First-principles data

In the lab, unstrained TiO2 (P42/mnm) shows a volume of 10.38 Å³/atom (diffraction).
Task: estimate the DFT-PBE result for TiO2 in P6222 (+1% biaxial strain in the (10-10) plane).
Answer: atomic volume 20 A^3/atom

Task: estimate the EAM (force field) result for PdCoNi2 in F-43m.
Answer: atomic volume 12 A^3/atom

Task: estimate the WC result for W2MoCrC4 in Pmm2 (Pmm2 order with 67% unlike pairs).
Answer: atomic volume 10 A^3/atom

Task: estimate the r2SCAN+rVV10 result for Ta2WCN2 in Amm2 (+1.5% strain applied along the [010] axis).
Answer: atomic volume 11 A^3/atom

Experiment gives SrZrO3 (Pnma) a volume of 13.79 Å³/atom (diffraction).
Task: estimate the DFT-PBE result for orthorhombic perovskite SrZrO3 in Pnma.
Answer: atomic volume 14 A^3/atom

In experiments on PdGe (Pnma), the volume is 15.75 Å³/atom (diffraction).
Task: estimate the RPBE result for MnP-type PdGe.
Answer: atomic volume 17 A^3/atom

Task: estimate the DFT-PBEsol result for Mg3Cu2O4Cl2 in I4/mmm (pressurized to 3 GPa).
Answer: atomic volume 12 A^3/atom

Q: What does GFN1-xTB (tight binding) give for SiSn in P-6m2?
A: The atomic volume is 27 A^3/atom.

Task: estimate the DFT-PBE result for CdMnSeTe in R3m (ISPIN = 1).
Answer: atomic volume 25 A^3/atom

Q: What does AM05 give for Sn2CdZnO4 in P4/mmm?
A: The atomic volume is 14 A^3/atom.

Q: What does DFT-PBE give for Li2MnCd2Si3 in Pn-3m?
A: The atomic volume is 17 A^3/atom.

As measured, unstrained CuCl (F-43m) has a volume of 19.90 Å³/atom (diffraction).
Q: What does RPBE give for zinc-blende CuCl (-2% strain applied along the [001] axis)?
A: The atomic volume is 21 A^3/atom.

Task: estimate the DFT-PBE result for SrTm2Fe6As6 in Immm.
Answer: atomic volume 16 A^3/atom

Q: What does PET-OMat-S (machine-learned potential) give for Al2NP in P3m1?
A: The atomic volume is 15 A^3/atom.

Experiment gives unstrained Ni3Sn4 (C2/m) a volume of 17.86 Å³/atom (diffraction).
Q: What does PET-OMat-S (machine-learned potential) give for Ni3Sn4 in C2/m ((100) in-plane biaxial strain of -2%)?
A: The atomic volume is 18 A^3/atom.

Task: estimate the DFT-PBEsol result for ZrTi3Si3Ge in Pm.
Answer: atomic volume 16 A^3/atom

Task: estimate the DFT-PBE result for PtCoNi2Ge2Si2 in Pm.
Answer: atomic volume 14 A^3/atom

Q: What does DFT-PBEsol give for Mg2HgIn2Sn in Pm?
A: The atomic volume is 23 A^3/atom.

Q: What does MACE-MPA-0 (machine-learned potential) give for TaNb3CO3 in R3m?
A: The atomic volume is 11 A^3/atom.

Q: What does DFT-PBEsol give for Fe5Co2PtNi2 in P4/mmm?
A: The atomic volume is 11 A^3/atom.

Task: estimate the DFT-PBE result for In4SbBi3 in Pmma (Pmma order with 50% unlike pairs).
Answer: atomic volume 31 A^3/atom

Task: estimate the PBE+U result for KMnSe2O8 in P-1.
Answer: atomic volume 16 A^3/atom

Q: What does DFT-PBE give for PrV2CSb in Cmcm?
A: The atomic volume is 18 A^3/atom.

Experimentally, SnSe (Fm-3m) has a volume of 27.27 Å³/atom (diffraction).
Q: What does DFT (LDA) give for β-SnSe in Cmcm?
A: The atomic volume is 25 A^3/atom.